Simulation summary

Calculations on a two-dimensional crystal of matlockite-type calcium hydride bromide (3 layers) with PBEsol+D3(BJ) yield an electron affinity of 2.93 eV.
With PBE+D3(BJ), we obtain for a neutral single vacancy (VSe) in trigonal elemental selenium (Se) [#152] (27-atom cell) (remark: doubtful: the moment doesn't fit the electron count, so bands are partly filled on this k-mesh) a M_tot per cell of 0.522 Bohr magnetons and a maximum local spin moment of 0.071 Bohr magnetons.
With DFT (PBEsol), we obtain for a thin film exposing the (11-20) face of Cd2PCl (about 9 Å thick (on the ordered crystal's own axes)) a lattice parameter a of 6.830 angstrom, a unit cell dimension b of 7.430 angstrom, an average nearest-neighbour interatomic distance of 2.484 angstrom and a thickness between the outermost atoms of 7.365 angstrom.
Calculations on an iron-on-molybdenum substitution (FeMo) (next to 6 Te) in trigonal Mo4SSe3Te4 [#156] (1 in 16) with r2SCAN+rVV10 yield a lattice parameter a of 3.400 angstrom, a unit-cell parameter c of 27.05 angstrom, an average bond length at the dopant site (6 nearest neighbors) of 2.650 angstrom and a per-atom volume change ΔV/V0 of -0.201 %.
With r2SCAN meta-GGA, we obtain for the monoclinic Ti4ZrHfN6(1 0 0) surface [#12] (9.2 Å film) a workfunction of 3.23 eV.
With revTPSS, we obtain for trigonal ordered CdS0.5Se0.5 [#156] (remark: doubtful: it includes the strain energy of another functional's geometry) a ΔEf of -0.55 eV atom⁻¹.
Calculations on the neutral nitrogen vacancy (VN) in hexagonal ordered Ta0.5Nb0.5N [#187] (48-atom cell) with DFT (PBE) yield a D(E) averaged from about 0.4 eV below to about 0.4 eV above EF of 0.246 states/eV per atom.
In experiments on MgV2O6 (C2/m), the volume is 11.28 Å³/atom (diffraction). With PET-OMat-S (machine-learned potential), we obtain for monoclinic magnesium metavanadate (MgV2O6) [#12] an atomic volume of 13.9 Å3/atom.